Simulation summary

## ordered Mg0.5Cd0.25Hg0.25Se (space group P3m1)
TASK results
computed maximum bandgap in the neighbourhood of the Fermi energy: 1.521 eV
computed gap between the highest occupied and lowest unoccupied levels: 1.521 eV

## WO3 (space group P-421m)
HSE06 results
computed maximum bandgap in the neighbourhood of the Fermi energy: 2.569 eV
computed gap between the highest occupied and lowest unoccupied levels: 2.569 eV
experiment: WO3 (phase not stated): band gap 2.8 eV (orthorhombic)

## ordered AlP0.6As0.4 (space group C2)
DD-r2SCANH results
computed maximum bandgap in the neighbourhood of the Fermi energy: 2.451 eV
computed gap between the highest occupied and lowest unoccupied levels: 2.451 eV

## ordered In0.75Ga0.25P0.5As0.5 (space group P-4m2), indium-site zinc (Zn_In) (site 3 of 3), 1 of 12 replaced
r2SCAN results
computed maximum bandgap in the neighbourhood of the Fermi energy: 0.605 eV
computed gap between the highest occupied and lowest unoccupied levels: 0.000 eV

## β′-MoO3 (space group P21/c), P substituting for Mo (4-fold site), 1 in 8
PBEsol results
computed maximum bandgap in the neighbourhood of the Fermi energy: 1.223 eV
computed gap between the highest occupied and lowest unoccupied levels: 0.129 eV
experiment: undoped MoO3 (Pnma): band gap 2.8 eV (powder, diffuse reflectance)

## HgZn2S2Te (space group Imm2)
HSE06 results
computed maximum bandgap in the neighbourhood of the Fermi energy: 0.977 eV
computed gap between the highest occupied and lowest unoccupied levels: 0.977 eV

## GeS2O8 (space group C2/m), P substituting for O (site 2 of 3), 1 in 24
r2SCANh results
computed maximum bandgap in the neighbourhood of the Fermi energy: 1.965 eV
computed gap between the highest occupied and lowest unoccupied levels: 1.796 eV
total spin moment ms of the cell: 1 Bohr magnetons
largest atomic spin magnetic moment: 0.330 Bohr magnetons

## CaSeO3 (space group P2_1/c), selenium-site antimony (Sb_Se), 1 of 8 replaced
PBEsol results
computed maximum bandgap in the neighbourhood of the Fermi energy: 2.921 eV
computed gap between the highest occupied and lowest unoccupied levels: 0.407 eV

## CuGaCl2I2 (space group P1)
HSE06 results
computed maximum bandgap in the neighbourhood of the Fermi energy: 3.556 eV
computed gap between the highest occupied and lowest unoccupied levels: 3.556 eV

## Ga2GeO5 (space group Pnnm), oxygen-site selenium (Se_O) (site 2 of 4), 1 of 20 replaced
PBEsol results
computed maximum bandgap in the neighbourhood of the Fermi energy: 1.670 eV
computed gap between the highest occupied and lowest unoccupied levels: 1.670 eV

## ordered GeS0.125Se0.375Te0.5 (space group Pm), tellurium-site phosphorus (P_Te) (site 4 of 4), 1 of 8 replaced
OFR2 results
computed maximum bandgap in the neighbourhood of the Fermi energy: 0.400 eV
computed gap between the highest occupied and lowest unoccupied levels: 0.000 eV

## minium (Pb3O4), lead-site antimony (Sb_Pb) (6-fold site), 1 of 12 replaced
HSE06 results
computed maximum bandgap in the neighbourhood of the Fermi energy: 1.289 eV
computed gap between the highest occupied and lowest unoccupied levels: 0.000 eV
experiment: Pb3O4 (P42/mbc): band gap 2.1 eV (n-type)

## ordered Mg0.25Zn0.75O (space group C2/m), zinc-site nickel (Ni_Zn) (site 2 of 2), x_Ni = 8.33%
LDA results
remark: doubtful
computed maximum bandgap in the neighbourhood of the Fermi energy: 0.464 eV
experiment: Mg0.25Zn0.75O (alloy, wurtzite, P63mc): band gap 3.8 eV (film, 300 K, optical absorption)

## HfS3 (space group P2_1/m), sulfur-site silicon (Si_S) (site 3 of 3), 1 of 24 replaced
r2SCAN+rVV10 results
computed maximum bandgap in the neighbourhood of the Fermi energy: 0.379 eV
computed gap between the highest occupied and lowest unoccupied levels: 0.379 eV
experiment: undoped HfS3 (ZrSe3 type, P21/m): optical gap 2.8 eV (optical absorption)

## ordered GaTe0.625S0.375 (space group P3m1), sulfur-site antimony (Sb_S) (site 2 of 3), 1 of 9 replaced
PBE0 results
computed maximum bandgap in the neighbourhood of the Fermi energy: 0.769 eV
computed gap between the highest occupied and lowest unoccupied levels: 0.476 eV
largest atomic spin magnetic moment: 0.234 Bohr magnetons

## Ba2TiSnO6 (space group Fm-3m), neutral titanium-on-tin antisite defect (Ti_Sn), periodic cell with 40 atoms
MGGAC results
computed maximum bandgap in the neighbourhood of the Fermi energy: 3.441 eV
computed gap between the highest occupied and lowest unoccupied levels: 3.441 eV

## Ag2CdGeTe4 (space group I-4)
LDA results
computed maximum bandgap in the neighbourhood of the Fermi energy: 0.381 eV
computed gap between the highest occupied and lowest unoccupied levels: 0.066 eV

## CdHgZn5Te7 (space group R3m), neutral Zn vacancy (site 1 of 5), 42-atom cell
PBEsol results
remark: doubtful
computed maximum bandgap in the neighbourhood of the Fermi energy: 0.450 eV

## Sr3Al2P4 (space group C2/c), aluminum-site titanium (Ti_Al), x_Ti = 25%
PBEsol results
computed maximum bandgap in the neighbourhood of the Fermi energy: 1.063 eV
computed gap between the highest occupied and lowest unoccupied levels: 0.000 eV

## open-framework Si (Si24) (space group Cmcm), Fe substituting for Si (site 1 of 3), 1 in 36
revTPSS results
computed maximum bandgap in the neighbourhood of the Fermi energy: 0.208 eV
computed gap between the highest occupied and lowest unoccupied levels: 0.208 eV
experiment: undoped Si (open-framework Si24, Cmcm): band gap 1.3 eV (quasidirect)

## Cs2Cd2OSe2 (space group C2/m), P substituting for Se, 1 in 8
r2SCAN+rVV10 results
computed maximum bandgap in the neighbourhood of the Fermi energy: 1.271 eV
computed gap between the highest occupied and lowest unoccupied levels: 0.382 eV

## two-layer pseudowollastonite (CaSiO3) (space group C2/c), silicon-site bismuth (Bi_Si) (site 1 of 2), 1 of 6 replaced
optB88-vdW results
computed maximum bandgap in the neighbourhood of the Fermi energy: 2.192 eV
computed gap between the highest occupied and lowest unoccupied levels: 0.775 eV

## K4CdCl6 (space group R-3c), cadmium-site mercury (Hg_Cd), 1 of 4 replaced
HSE06 results
computed maximum bandgap in the neighbourhood of the Fermi energy: 4.604 eV
computed gap between the highest occupied and lowest unoccupied levels: 4.604 eV

## ordered Ga0.5Al0.5P0.5Sb0.5 (space group Pm)
r2SCAN+rVV10 results
computed maximum bandgap in the neighbourhood of the Fermi energy: 0.661 eV
computed gap between the highest occupied and lowest unoccupied levels: 0.661 eV